Computed values

CeFeGe3 in I4mm, -1% uniaxial strain along [001] by r2SCAN (remark: without LO-TO splitting) → highest phonon wavenumber at q = 0 (without LO–TO splitting) 329 cm-1
MgZnO2 in I41/amd, on the lattice of MgNiO2 by r2SCAN (remark: without LO-TO splitting) → highest phonon wavenumber at q = 0 (without LO–TO splitting) 546 cm-1
SnGeSi2O8 in Cmmm, No. 65 by r2SCAN (remark: without LO-TO splitting) → highest phonon wavenumber at q = 0 (without LO–TO splitting) 893 cm-1
La2TiNbGe2 in P-4m2 by MACE-MPA-0 (machine-learned potential) (remark: without LO-TO splitting) → highest phonon wavenumber at q = 0 (without LO–TO splitting) 197 cm-1
BN in F-43m, No. 216 by AM05 (remark: without LO-TO splitting) → highest phonon wavenumber at q = 0 (without LO–TO splitting) 1053 cm-1 [experiment: highest zone-centre phonon 1056 cm⁻¹ (zinc blende (cubic), Raman scattering)]
B1 CrC, -0.8% (110) biaxial strain by HSE06 (remark: without LO-TO splitting) → highest phonon wavenumber at q = 0 (without LO–TO splitting) 432 cm-1
Zn4SSeTe2 in Cm, No. 8, +3% uniaxial deformation along [010] by HSE06 (remark: without LO-TO splitting) → highest phonon wavenumber at q = 0 (without LO–TO splitting) 292 cm-1
BaZnSi in P63/mmc, No. 194 by HISS (remark: without LO-TO splitting) → highest phonon wavenumber at q = 0 (without LO–TO splitting) 271 cm-1
W3Ga in Pm-3n, No. 223 by PET-OMAD-S (machine-learned potential) (remark: without LO-TO splitting) → highest phonon wavenumber at q = 0 (without LO–TO splitting) 242 cm-1
Mg2Zn2S3Se in Pm, No. 6, +1.6% uniaxial deformation along [010] by r2SCAN (remark: without LO-TO splitting) → highest phonon wavenumber at q = 0 (without LO–TO splitting) 355 cm-1
antiperovskite La3InO, external pressure of 1.5 GPa by MACE-MPA-0 (machine-learned potential) (remark: without LO-TO splitting) → highest phonon wavenumber at q = 0 (without LO–TO splitting) 256 cm-1
ordered Hf0.75Ti0.25P in P3m1, No. 156, external pressure of 5 GPa by r2SCAN (remark: without LO-TO splitting) → highest phonon wavenumber at q = 0 (without LO–TO splitting) 409 cm-1
Sc3In2GaN6 in P3m1, No. 156, shear strain of +3.38% between the [1-100] and [0001] directions by r2SCAN (remark: without LO-TO splitting) → highest phonon wavenumber at q = 0 (without LO–TO splitting) 682 cm-1
Ba3B2Ti3O12 in P-62m, No. 189, (0001) biaxial strain, ε∥ = +1.6%, ε⊥ = 0 by r2SCAN (remark: without LO-TO splitting) → highest phonon wavenumber at q = 0 (without LO–TO splitting) 1286 cm-1
BaLi2Se2 in I4/mmm, No. 139 by WC (remark: without LO-TO splitting) → highest phonon wavenumber at q = 0 (without LO–TO splitting) 390 cm-1
B2 AuZn in Pm-3m by PBEsol (remark: without LO-TO splitting) → highest phonon wavenumber at q = 0 (without LO–TO splitting) 144 cm-1
Hg3Ga3S3Te2Se in P31m by r2SCAN+D3(BJ) (remark: without LO-TO splitting) → highest phonon wavenumber at q = 0 (without LO–TO splitting) 348 cm-1
GaAl2As3 in I-4m2, No. 119, +1.2% (110) biaxial strain by r2SCAN (remark: without LO-TO splitting) → highest phonon wavenumber at q = 0 (without LO–TO splitting) 390 cm-1
K2GeH6 in Fm-3m by r2SCAN (remark: without LO-TO splitting) → highest phonon wavenumber at q = 0 (without LO–TO splitting) 1705 cm-1
Ti2VMo2 in R-3m, No. 166 by PBEsol (remark: without LO-TO splitting) → highest phonon wavenumber at q = 0 (without LO–TO splitting) 269 cm-1
powellite (CaMoO4), +3% (110) biaxial strain by r2SCAN (remark: without LO-TO splitting) → highest phonon wavenumber at q = 0 (without LO–TO splitting) 890 cm-1 [experiment: unstrained CaMoO4 (I41/a): highest zone-centre phonon 879 cm⁻¹ (spontaneous Raman)]
Hf2VMoGa2 in P-4m2, No. 115 by PET-OMat-S (machine-learned potential) (remark: without LO-TO splitting) → highest phonon wavenumber at q = 0 (without LO–TO splitting) 256 cm-1
CoCu5 in Cmmm, No. 65 by r2SCAN (remark: without LO-TO splitting) → highest phonon wavenumber at q = 0 (without LO–TO splitting) 262 cm-1
In2GaAlP3Sb in Cm, No. 8, +2% (001) biaxial strain by r2SCAN (remark: without LO-TO splitting) → highest phonon wavenumber at q = 0 (without LO–TO splitting) 371 cm-1
Pt4ZnCuAl2 in Cmmm, No. 65 by PBEsol (remark: without LO-TO splitting) → highest phonon wavenumber at q = 0 (without LO–TO splitting) 313 cm-1
La2NiZn in Amm2, No. 38, -1.5% (001) biaxial strain by HSE06 (remark: without LO-TO splitting) → highest phonon wavenumber at q = 0 (without LO–TO splitting) 185 cm-1
LaInF6 in Fm-3m, No. 225 by WC (remark: without LO-TO splitting) → highest phonon wavenumber at q = 0 (without LO–TO splitting) 578 cm-1
Ni3Zn3Ge in R-3m, No. 166 by HISS (remark: without LO-TO splitting) → highest phonon wavenumber at q = 0 (without LO–TO splitting) 290 cm-1
ordered ZnTe0.25Se0.75 in Pm-3m, No. 221 by PBEsol (remark: without LO-TO splitting) → highest phonon wavenumber at q = 0 (without LO–TO splitting) 199 cm-1
Co3Ga2Al in P4/mmm by r2SCAN (remark: without LO-TO splitting) → highest phonon wavenumber at q = 0 (without LO–TO splitting) 381 cm-1
CsLuO2 in P63/mmc by PET-OMAD-S (machine-learned potential) (remark: without LO-TO splitting) → highest phonon wavenumber at q = 0 (without LO–TO splitting) 448 cm-1
BeAg2TiSe4 in I-4, No. 82 by r2SCAN (remark: without LO-TO splitting) → highest phonon wavenumber at q = 0 (without LO–TO splitting) 438 cm-1